Computed values

Compound	Space group	Case	Theory	Remark	Ionization energy [eV]	experiment
MgIn2Se4 (magnesium indium selenide)	#166	two-dimensional structure, 2 layers	HSEsol	-	5.97	-
InAs (indium arsenide)	-	slab model of the (110) surface, about 9 Å thick	r2SCAN	-	5.13	-
3R-molybdenum disulfide	-	two-dimensional structure, 4 layers	r2SCAN+rVV10	doubtful	5.51	MoS2 (2H monolayer, P63/mmc): ionisation energy = 6.02 eV (monolayer, UPS)
Bi3SbSe2Te4	-	two-dimensional structure	PBE+D3(BJ)	doubtful	5.68	-
ordered Ge0.5Si0.5O2	#5	(001) facet, 6.3 Å film	RPBE	-	7.71	-
CdSiCl6	R3	sheet, 1 layer	LDA	-	7.48	-
Sr2HfSiO6	#225	(110) facet, 10.9 Å film	r2SCAN	-	5.30	-
rock-salt zinc oxide	-	(001) facet, 6.4 Å film	PBE+D3(BJ)	-	5.09	ZnO (P63mc): ionisation energy = 8 eV (approximate)
t-hafnium oxide	-	(100) facet, 7.1 Å film	HSE06@PBE	-	6.98	-
GaAl2P2As	#44	(010) facet, 9.8 Å film	r2SCAN	-	5.65	-
zinc silicate phase II	-	(110) facet, 7.5 Å film	PBE	-	7.65	-
cubic gallium nitride	-	(110) facet, 9.7 Å film	PBE	-	5.75	GaN (P63mc): ionisation energy = 7.5 eV (p-type; sum of electron affinity and band gap)
SnGeO4	Cmmm	(100) surface, 6.5 Å film	PBE	-	8.14	-
sodium sulfate-V	-	(001) facet, 6.2 Å film	PBEsol	-	7.02	-
w-boron nitride	-	(10-10) facet, 8.8 Å film	PBE	-	6.34	-
CdO (cadmium oxide)	#216	(110) facet, 5.4 Å film	PBEsol	-	5.58	-